DFT results

tetragonal Ca<sub>2</sub>Pt<sub>4</sub>Ga<sub>3</sub>Ge (space group #115); DFT (r2SCAN); shear modulus G 31.9 GPa; Young's modulus 87.9 GPa; ν 0.38; mass per unit volume 10.2 g/cc; bulk modulus under hydrostatic loading 119 GPa; universal elastic anisotropy (A<sub>U</sub>) 0.51
monoclinic Sr2RuSbO6 (space group P21/c); DFT (r2SCAN); ruthenium 4d occupation number per atom 6.3; centroid of the occupied Ru 4d PDOS (E<sub>VBM</sub> = 0) -2.47 eV; antimony 5s occupation number per atom 0.7; centroid of the occupied Sb 5s PDOS (E<sub>VBM</sub> = 0) -10.01 eV; antimony 5p occupation number per atom 1.1; centroid of the occupied Sb 5p PDOS (E<sub>VBM</sub> = 0) -6.75 eV
monoclinic AgAl<sub>2</sub>O<sub>2</sub>(PO<sub>4</sub>) (space group #15); DFT (r2SCAN); ∂E<sub>g</sub>/∂p 21.9 meV/GPa; computed volume deformation potential of the band gap a<sub>V</sub> -2.40 eV; computed direct-gap volume deformation potential a<sub>V</sub> -1.57 eV; bulk modulus under hydrostatic loading 110 GPa
orthorhombic Pb<sub>5</sub>Cu<sub>2</sub>(CO<sub>3</sub>)(SO<sub>4</sub>)<sub>3</sub>(OH)<sub>6</sub> (space group #31); r²SCAN+rVV10; spacing between the uppermost valence band and the next one of like spin 0.00 eV
tetragonal PrRh2B2C (space group I4/mmm); DFT (r2SCAN); carbon 2p occupation number per atom 3.3; occupied C 2p band center relative to the Fermi level -4.07 eV
orthorhombic Cs<sub>5</sub>RuO<sub>4</sub>F<sub>2</sub> (space group #38); r²SCAN+rVV10; ΔH<sub>f</sub> -1.92 eV per atom
C4H8O8V (space group Aea2); r²SCAN+U+rVV10; volume 9.4 Å³/atom; vs experimental value: volume 9.94 Å³/atom (293 K, diffraction)
MoNi14Ge (space group P4/mmm); DFT (r2SCAN); shortest Ni–Ni bond length 2.46 Å; nearest-neighbour Mo–Ni distance 2.50 Å; nearest-neighbour Ni–Ge distance 2.50 Å
Hf3Rh2Ir (space group P-3m1); DFT (r2SCAN); ħω_p (intraband, unscreened) 5.37 eV; minimum Drude plasma frequency over polarization directions 5.26 eV; first (lowest) plasmon energy 12.48 eV; −ε<sub>1</sub>/ε<sub>2</sub> at 633 nm 0.65; solar energy absorption of an opaque layer 38 %; luminous transmittance T<sub>lum</sub> for a 10 nm thin film 52 %
Rb2AgBrCl3 (space group Amm2); hybrid DFT (HSE06); computed smallest direct gap 1.60 eV
orthorhombic BaZr<sub>2</sub>N<sub>3</sub> (space group #71); DFT (r2SCAN); interband ε<sub>2</sub> at 3 eV 4.3; interband ε<sub>2</sub> at 5 eV 7.1
cubic TiMnRhIr (space group #216); DFT (r2SCAN); R(450 nm) 56 %; R(550 nm) 55 %; R(633 nm) 51 %; R(650 nm) 52 %
tetragonal La<sub>2</sub>PtZn<sub>3</sub>Al<sub>4</sub> (space group #115); DFT (r2SCAN); real part of the dielectric constant at a wavelength of 633 nm -2.2; imaginary part of the dielectric function at 633 nm 23
tetragonal Y<sub>2</sub>MgPt<sub>4</sub>Ge<sub>3</sub> (space group #115); DFT (r2SCAN); yttrium 4d occupation number per atom 2.0; occupied Y 4d band center relative to the Fermi level -2.79 eV; platinum 5d occupation number per atom 9.0; occupied Pt 5d band center relative to the Fermi level -3.96 eV; germanium 4s occupation number per atom 1.4; occupied Ge 4s band center relative to the Fermi level -9.51 eV
ScCrI6 (space group P-31m); r²SCAN+U+rVV10; volume 37.3 Å³/atom
tetragonal SmBi<sub>2</sub>O<sub>4</sub>Cl (space group #123); r²SCAN shifted to the HSE06 gap (remark: 4f levels left out); computed blueshift of the absorption onset from the bandgap 0.59 eV; direct absorption edge (α = 10 μm⁻¹) 4.44 eV; linear absorption coefficient (direct transitions, 589 nm) 0.00 per μm; ideal solar cell efficiency for a 0.5 μm thick absorber with direct absorption only 4.8 %
monoclinic PbIrBr<sub>6</sub> (space group #12); r²SCAN+rVV10; ħω_p (intraband, unscreened) 1.40 eV; minimum Drude plasma frequency over polarization directions 0.59 eV; first (lowest) plasmon energy 0.91 eV; optical transparency window width ΔE above the plasmon 0.05 eV; solar energy absorption of an opaque layer 82 %; luminous transmittance T<sub>lum</sub> for a 10 nm thin film 84 %
orthorhombic Zr<sub>3</sub>NiAs<sub>2</sub> (space group #62); DFT (r2SCAN); Zr 4d PDOS at E<sub>F</sub> (states/eV/Zr atom) 0.76; Ni 3d PDOS at E<sub>F</sub> (states/eV/Ni atom) 0.52; As 4s PDOS at E<sub>F</sub> (states/eV/As atom) 0.009; As 4p PDOS at E<sub>F</sub> (states/eV/As atom) 0.078
Hf2CoCuGe2 (space group P3m1); DFT (r2SCAN); DOS at the Fermi level 0.11 per eV per atom
monoclinic MgMnSb<sub>2</sub>S<sub>4</sub>Br<sub>2</sub> (space group #12); r²SCAN+rVV10; V<sub>zz</sub>(Mg) 0.32 ×10²¹ V/m²; EFG asymmetry parameter η at the Mg site 0.67; magnitude of the Mg quadrupole coupling constant 1.54 MHz; highest zero-field quadrupole resonance frequency of the Mg nuclei 0.430 MHz; V<sub>zz</sub>(Mn) -3.20 ×10²¹ V/m²; EFG asymmetry parameter η at the Mn site 0.17
hexagonal Zr<sub>6</sub>CoBi<sub>2</sub> (space group #189); DFT (r2SCAN); interband ε<sub>2</sub> at 3 eV 16; interband ε<sub>2</sub> at 5 eV 10
CaSb2S4 (space group C2); hybrid DFT (HSE06); computed bandgap energy 2.14 eV
monoclinic Na<sub>2</sub>Nb<sub>3</sub>Cl<sub>9</sub> (space group #12); DFT (r2SCAN); b-axis hole effective mass 5.0 m0; hole mass 4° off [101] 5.6 m0; hole mass 5° off [10−1] 10 m0
rhombohedral Fr<sub>3</sub>Mn<sub>2</sub>Br<sub>8</sub> (space group #166); hybrid DFT (HSE06); computed single-spin-channel band gap 5.56 eV
orthorhombic NaNb<sub>2</sub>O<sub>4</sub>(PO<sub>4</sub>) (space group #19); DFT (r2SCAN); average electron effective mass 1.80 m0
cubic ScAgSn (space group #216); DFT (r2SCAN); real part of the dielectric constant at a wavelength of 633 nm 14; imaginary part of the dielectric function at 633 nm 22
monoclinic K<sub>2</sub>Ge<sub>3</sub>Br<sub>8</sub> (space group #12); r²SCAN+rVV10; energy separation ΔE to the next valence band 0.02 eV
CaCuPdF6 (space group P42nm); DFT (r2SCAN); average electron effective mass 4.80 m0
rhombohedral BaAg<sub>2</sub>Au (space group #160); DFT (r2SCAN); real part of the dielectric constant at a wavelength of 633 nm -7.4; imaginary part of the dielectric function at 633 nm 9.2
triclinic Sr<sub>6</sub>Nb<sub>2</sub>O<sub>11</sub> (space group #1); DFT (r2SCAN); energy separation ΔE to the next valence band 0.00 eV
Mg14MnTiO16 (space group Pmmm); r²SCAN+U; m*<sub>DOS</sub> (electrons) 0.37 m0; effective density of states in the conduction band at 300 K 5.6e+18 cm^-3; energy difference from the first conduction band to the next with the same spin 0.33 eV; hole mass 21 m0; DOS effective mass m*<sub>DOS</sub> (holes) 16 m0; valence-band effective DOS at 300 K 1.6e+21 cm^-3
triclinic C<sub>10</sub>H<sub>5</sub>Cl<sub>2</sub>NO<sub>2</sub> (space group #2); r²SCAN+rVV10; carbon 2p occupation number per atom 2.6; centroid of the occupied C 2p PDOS (E<sub>VBM</sub> = 0) -5.17 eV; hydrogen 1s occupation number per atom 0.6; centroid of the occupied H 1s PDOS (E<sub>VBM</sub> = 0) -6.17 eV; oxygen 2p occupation number per atom 4.7; centroid of the occupied O 2p PDOS (E<sub>VBM</sub> = 0) -3.72 eV